Stillinger-Weber (force field) run on hexagonal ZnTe [P6_3mc], +1.2% equibiaxial strain in (0001) finished: cell volume per atom = 28.8 Å³ per atom [observed: unstrained ZnTe (P63mc): volume 27.59 Å³/atom (diffraction)]
DFT (PBEsol) run on orthorhombic Bi2SiO5 [Cmc2_1], -1.5% equibiaxial strain in (100) finished: cell volume per atom = 13.6 Å³ per atom
HSE06 hybrid DFT run on Al3 As1 Ga1 N1 P2 [Pm] finished: cell volume per atom = 18.1 Å³ per atom
MACE-MPA-0 (machine-learned potential) run on MnFePtNi3 [P4mm] finished: cell volume per atom = 12.4 Å³ per atom
DFT (PBEsol) run on Sr2Pt2Al [Immm] finished: cell volume per atom = 23.2 Å³ per atom
vdW-DF-cx run on Ge1 Li1 N1 [P6_3mc] finished: cell volume per atom = 12.4 Å³ per atom
DFT-LDA run on LuPtGe3 (lutetium platinum germanide) [I4mm] finished: cell volume per atom = 18.4 Å³ per atom
r2SCAN meta-GGA run on H4 Lu4 S2 Se1 Te1 [C2/m] finished: cell volume per atom = 15.5 Å³ per atom
TM run on Hf2Ge (hafnium germanide) [I4/mcm] finished: cell volume per atom = 18.8 Å³ per atom
r2SCAN meta-GGA run on Al3 As3 Ga1 P1 [Cm], -1.5% equibiaxial strain in (010) finished: cell volume per atom = 21.8 Å³ per atom
r²SCAN-L run on ZrSi2 [Cmcm] finished: cell volume per atom = 16.8 Å³ per atom [observed: volume 16.71 Å³/atom (diffraction)]
HSE06 hybrid DFT run on TiNiAl [P63/mmc] finished: cell volume per atom = 13.6 Å³ per atom
r²SCAN+D3(BJ) run on HfIr2Ga [I4/mmm], -1.6% biaxial strain in the (001) plane finished: cell volume per atom = 15.2 Å³ per atom
DFT-LDA run on V3Si (vanadium silicide) [Pm-3m] finished: cell volume per atom = 12.5 Å³ per atom [observed: V3Si (Pm-3n): volume 13.30 Å³/atom (diffraction)]
PET-OMat-S (machine-learned potential) run on V6IrCo intermetallic [Pm-3] finished: cell volume per atom = 13.2 Å³ per atom
r2SCAN meta-GGA run on Pb5 Se4 Te1 [Immm] finished: cell volume per atom = 30.6 Å³ per atom